Al7InB2N4As6 (space group Pm); HSE06; DOS within ~0.4 eV of E_F 0.124 states/eV per atom
L21 AlCo2Fe; HSE06; DOS within ~0.4 eV of E_F 0.419 states/eV per atom; spin polarization around the Fermi energy -38.27 %; largest on-site spin moment 3.164 μB [experimental value: CoFe0.5Al0.5 (Pm-3m): ordered moment = 2.68 μB (film, 10 nm, for Fe, 300 K, XMCD sum rules)]